| crystal | space group | method | computed band gap Eg [eV] | expt. |
|---|---|---|---|---|
| K2Pt(CN)4Cl2 | P21/c, no. 14 | HSE06 | 3.97 | - |
| RbCO2N5 | Cc | r2SCAN | 3.25 | - |
| KEuPSe4 | P21/m, no. 11 | HSE06 | 1.55 | band gap 1.88 eV |
| KPb2Br5 | P21/c | r2SCAN+rVV10 | 3.45 | optical gap 3.46 eV (monoclinic, optical absorption edge) |
| RbCuNpSe3 | Cmcm | HSE06 | 1.89 | - |
| Y6NiSe3S2 | C2/m, no. 12 | HSE06 | 0.00 | - |
| Na4Pd3O8 | R-3m | HSE06 | 2.62 | - |
| ZrNi6Si4 | P-6m2, no. 187 | HSE06 | 0.00 | - |
| AgNbS4 | P1, no. 1 | HSE06 | 1.97 | - |
| TlBa2O3Br | P4/nmm, no. 129 | HSE06 | 1.02 | - |
| Ca3PbTe4 | Cmmm, no. 65 | HSE06 | 2.69 | - |
| Ba2In2O5 (barium indate) | C2/c, no. 15 | GW (G0W0@r2SCAN) | 2.42 | Ba2In2O5 (Ima2): optical gap 2.94 eV (at an unstated temperature, by diffuse reflectance spectroscopy, on a polycrystal) |
| TiCu2P2 | P63/mmc | r2SCAN | 0.00 | - |
| MnTi5S10 | P-3m1, no. 164 | HSE06 | 0.53 | - |
| GaAsO3 | Pcca, no. 54 | HSE06 | 3.25 | - |
| Cs2KVBr6 | Fm-3m, no. 225 | HSE06 | 2.82 | - |
| Li3Sc2VO6 | P-1, no. 2 | r2SCAN+U | 1.48 | - |
| CaPdGa3 | I4mm, no. 107 | r2SCAN | 0.00 | - |
| Li4I3Br | Pmn21, no. 31 | HSE06 | 5.53 | - |
| Ca3H5Cl | Cmcm | HSE06 | 2.97 | - |
| ZnPtIrO6 | P-31c, no. 163 | HSE06 | 1.18 | - |
| C15H19NO4S | P21, no. 4 | HSE06 | 5.04 | - |
| PdAlPaO6 | P312, no. 149 | HSE06 | 3.36 | - |
| CsPbScF6 | P312, no. 149 | HSE06 | 6.15 | - |